Simulation summary

| compound | symmetry | case | functional | remark | result | experiment |
|---|---|---|---|---|---|---|
| CsCNS (100) surface | #62 | 8.2-Å-thick slab | r2SCAN | - | electron affinity 0.93 eV | - |
| TiO₂ (titania) | #180 | - | PBEsol | - | calculated band gap 3.43 eV | TiO2 (anatase, I41/amd): band gap 3.2 eV |
| Si₅C₇ | #1 | - | LDA | - | electron effective mass 0.52 electron masses | - |
| MoReS₄ | #8 | - | PBE+D3(BJ) | - | density of states within about 0.2 eV of the Fermi level 0.439 states/eV per atom | - |
| Fe₄Ni | #87 | - | LDA | - | magnetic moment 2.22 μB per atom | Fe0.8Ni0.2 (alloy): saturation moment per atom 2.22 μB |
| SrCuP | P63/mmc | Sn substituting for P, 1 in 8 | PW91 | - | density of states within about 0.4 eV of the Fermi level 0.177 states/eV per atom | - |
| ordered GaTe₀.₅Se₀.₅ | #160 | freestanding sheet, 4L | GLLB-SC | - | calculated band gap 0.77 eV | GaTe0.5Se0.5 (alloy, monoclinic, C2/m): band gap 1.8 eV (nanostructure, photoluminescence) |
| KAlMo₂O₈ (potassium aluminum molybdate) | #164 | (101̄0) surface plane, 9.7-Å-thick slab | PBE | - | electron affinity 5.75 eV | - |
| ordered Li₂Se₀.₇₅S₀.₂₅ | #221 | - | PBE | - | hole mass (harmonic mean over directions) 0.615 m_e; shear modulus (Hill average) 27.89 GPa; Young's modulus (Hill average) 66.27 GPa; highest zone-centre vibration of the computed cell 470.8 cm⁻¹; energy of mixing from Li2S and Li2Se in the Fm-3m structure 4.845 meV/atom; Poisson's ratio (Hill average) 0.188 | - |
| HfSSe | P-3m1 | sheet, 2 layers | PBE+D3(BJ) | - | electron affinity 5.04 eV | - |
| YTaO4 | P21/c | - | SevenNet-0+D3(BJ) (machine-learned potential) | - | bulk modulus 176 GPa | - |
| Na₃BiSe₄ | #217 | substitutional Ge impurity at the Bi site, 1/4 substitution | r2SCAN | - | lattice constant a 7.461 Å; mean distance from the doped site to its 4 nearest neighbours 2.370 Å; change in volume per atom -2.641 % | - |
| Ni4GeSi3 | Pm | - | PBE | - | mean distance from Ni to its 10 nearest neighbours 2.517 Å | - |
| Zr4CoAu | I422 | - | EAM (force field) | without LO-TO splitting | highest zone-center phonon 227 cm⁻¹ | - |
| TiNb₂N₃ | #11 | substitutional Bi impurity at the Ti site, 1/4 substitution | r²SCAN+D3(BJ) | - | density of states within about 0.4 eV of the Fermi level 0.330 states/eV per atom | - |
| ThCu2Ge2 | I4/mmm | (100) surface, 6.2 Å film | PET-MAD-S 1.6 (machine-learned potential) | - | surface energy 1.59 J/m² | - |
| ZrSSe | P-6m2 | neutral S vacancy, 24-atom cell | PBE+D3(BJ) | - | mean outward shift of the defect site's first shell of neighbours 0.265 Å; largest shift of a host atom 1.079 Å | - |
| η-AuSn₄ (001) surface | #68 | 6.6-Å-thick slab | PBE | - | surface energy 0.40 J/m² | - |
| ordered In₀.₅Al₀.₅As | #1 | substitutional Ti impurity at the In site (site 2 of 3), 1/6 substitution | PBEsol | - | net spin moment of the cell 0.999 μB; largest spin moment on one atom 0.717 μB | - |
| Bi4S3Se3 | Pm | sheet, 2 layers | r²SCAN+rVV10 | doubtful | electron affinity 4.30 eV | - |
| Hf2TiWSi8 | C222 | neutral C interstitial, 24-atom cell, from the pure elements | LDA | doubtful: it includes the strain energy of another functional's geometry | formation energy 2.21 eV | - |
| ordered MoSe₁.₇₅Te₀.₂₅ | #156 | neutral Se vacancy (site 3 of 7), supercell size: 36 atoms | HSE06@PBE | - | calculated widest gap near the Fermi level 0.677 eV; calculated gap between filled and empty levels 0.677 eV | - |
| Mn₃P₂ (manganese(II) phosphide) | #12 | - | r²SCAN+rVV10 | - | density of states within about 0.4 eV of the Fermi level 0.615 states/eV per atom; spin polarisation near the Fermi level -0.82 %; largest spin moment on one atom 3.108 μB | - |
| ordered In₀.₈Al₀.₂P₀.₄As₀.₆ | #160 | - | PBE | - | volume 27.1 Å³ per atom | - |
| Nb₂O₅ (niobium(V) oxide) | - | neutral O vacancy (site 4 of 5) in a sheet, supercell of 28 atoms, under oxygen-rich conditions | r2SCAN | - | formation energy 5.15 eV | - |
| TiBi₂AlO₆ (112̄0) surface | #148 | 5.5-Å-thick slab | PBEsol | doubtful: the gap is so narrow that the bands may be crossed or inverted | calculated band gap 0.08 eV | - |
| cubic diamond (carbon) | - | - | HSE06@PBE | - | calculated band gap 5.28 eV | band gap 5.4 eV (diamond, 0 K) |
| ordered W₀.₂₅Mo₀.₇₅Se₂ | #187 | neutral Se vacancy (site 1 of 4), 36-atom supercell, referenced to the pure elements | PBE | doubtful: it includes the strain energy of another functional's geometry | formation energy 2.81 eV | - |
| Rb₂ZnNiCl₆ | #164 | - | MACE-MPA-0+D3(BJ) (machine-learned potential) | - | formation energy -1.54 eV per atom | - |
| Sn₂Sb₂SeTe₄ (010) surface | #8 | 12.2-Å-thick slab | r2SCAN | - | calculated smallest direct gap 0.457 eV | - |
| AlGaNAs | #25 | - | PBEsol | - | density 4.807 g/cm³; mean distance to the nearest neighbour 2.093 Å; mean distance from Ga to its 2 nearest neighbours 2.082 Å; mean distance from Al to its 2 nearest neighbours 1.963 Å | - |
| Cd₆S₅Se | #8 | - | PBE | doubtful: it includes the strain energy of another functional's geometry | formation energy -0.64 eV per atom | - |